Within PBEsol, tetragonal AlCoCr6 (P4/mmm, no. 123) (remark: doubtful) is found to have a net magnetic moment of 0.5 μB/atom. monoclinic Sn2ZnCa2 (C2/m, no. 12) was studied in PBEsol, where its lowest optical phonon at the zone centre (negative if imaginary) equals 60.33 cm⁻¹. Sc2CoSiGe (C2/m) was studied in SG4, where its density of states within about 0.2 eV of the Fermi level equals 0.637 states/eV per atom. davemaoite (CaSiO3) (Pm-3m, no. 221) (-1.5% biaxial strain in the (001) plane) was studied in AM05 (remark: doubtful), where its hole mass (harmonic mean over directions) equals 0.870 m_e. Within PBEsol, RuCoAg2Al6 (P3m1) is found to have a volume of 16 Å³/atom. WO3 (Pbcn) (+1.2% uniaxial strain along [001]) was studied in PET-OMat-S (machine-learned potential) (remark: doubtful), where its energy relative to the unstrained cell equals 1.862 meV/atom and its uniaxial stress, positive in tension equals 3.084 GPa. Within TASK, AgCd2SbSe4 (Cm) (remark: doubtful) is found to have a hole mass (harmonic mean over directions) of 1.021 m_e. Within r2SCAN, monoclinic TaHfTi2C2N2 (C2/m, no. 12) is found to have a lattice constant a of 10.30 Å, a lattice constant b of 3.115 Å, a lattice constant c of 10.80 Å, a density of 9.874 g/cm³, a mean distance to the nearest neighbour of 2.171 Å and a β of the conventional cell of 100.1 °. Within LDA, monoclinic Ru3NbO8 (C2/m, no. 12) (at 10 GPa) is found to have a density of states within about 0.4 eV of the Fermi level of 0.683 states/eV per atom. In experiments on unstrained SnPt3 (Pm-3m), the volume is 16.00 Å³/atom (diffraction). L12 SnPt3 (+2% uniaxial strain along [111]) was studied in r2SCAN, where its volume equals 16 Å³/atom. tetragonal Al3Mg4AgBa2 (P-4m2, no. 115) was studied in PBEsol, where its calculated band gap equals 0.0 eV. Measurements on ZrO2 (monoclinic, P21/c) find a smallest direct gap of 5.3 eV (electron energy loss spectroscopy). Within HSE06@PBE, anatase-type ZrO2 (I41/amd) is found to have a calculated smallest direct gap of 6.122 eV. Within PET-OMat-S (machine-learned potential), rhombohedral AlBSb2 (R3m, no. 160) is found to have a volume of 24 Å³/atom. tetragonal CuBa2O2Cl2 (I4/mmm, no. 139) was studied in PBEsol+DMFT, where its largest lasting moment of a d shell in the paramagnet equals 0.827 μB and its largest instantaneous moment of a d shell equals 0.928 μB. Within PBEsol, orthorhombic Ti3SiO (Cmcm, no. 63) is found to have a volume of 13 Å³/atom. Within PBEsol, trigonal Nb6Mg3O11 (P-3m1, no. 164) (+0.75% biaxial strain in the (10-10) plane) is found to have an energy relative to the unstrained cell of 1.269 meV/atom and a mean in-plane stress, positive in tension of 2.596 GPa.